First-principles data

* AlIn2As3 [P3m1], uniaxially strained by -3.6% along [11-20]: MACE-MPA-0 (machine-learned potential) average volume per atom 27.0 Å^3/atom
* Pt2HfCo2 [I4/mmm]: PBEsol average volume per atom 15.1 Å^3/atom
* ordered Mg0.5Zn0.5GeO3 [R3], uniaxially strained by -0.8% along [0001]: rigid-ion Morse (force field) average volume per atom 9.8 Å^3/atom
* As2Se3 [C2/m]: PET-MAD-S 1.6+D3(BJ) (machine-learned potential) average volume per atom 24.3 Å^3/atom [measured: volume = 23.13 Å³/atom (diffraction)]
* Ga4Mn [Im-3m], uniaxially strained by +3% along [111]: PBE average volume per atom 18.0 Å^3/atom
* VTaO5 [Pmm2]: r2SCAN average volume per atom 13.0 Å^3/atom [measured: VTaO5 (Pnma): volume = 16.19 Å³/atom (diffraction)]
* α-PbO2-type GeO2 [Pbcn]: PBEsol average volume per atom 9.2 Å^3/atom [measured: GeO2 (P42/mnm): volume = 9.23 Å³/atom (diffraction)]
* Fe4CoPt3 [I4/mmm], +2.4% biaxial strain in the (001) plane: EAM (force field) average volume per atom 12.3 Å^3/atom
* CuScO2 [Fm-3m], at 8 GPa: r2SCAN+D3(BJ) average volume per atom 9.1 Å^3/atom [measured: CuScO2 (P63/mmc) at ambient pressure: volume = 12.77 Å³/atom (50 K, diffraction)]
* HgCd3Mg2Te6 [Cm], +3% (100) biaxial strain: PBE average volume per atom 36.4 Å^3/atom
* Cu5Ni [P4/mmm], uniaxially strained by +1% along [100]: PET-OMat-S (machine-learned potential) average volume per atom 11.6 Å^3/atom
* ZnAuMn2 [P4/mmm]: CHGNet 0.3.0 (machine-learned potential) average volume per atom 15.7 Å^3/atom
* NiW [P4/mmm], -0.8% (001) biaxial strain: PBEsol average volume per atom 12.9 Å^3/atom
* ordered Hf0.5Zr0.5O2 [R-3m]: PBE average volume per atom 11.1 Å^3/atom
* Mg3Sb2P4 [P-43m]: PBEsol average volume per atom 25.2 Å^3/atom
* marcasite-type RuSb2 [Pnnm]: rev-vdW-DF2 average volume per atom 22.5 Å^3/atom [measured: volume = 21.05 Å³/atom (diffraction)]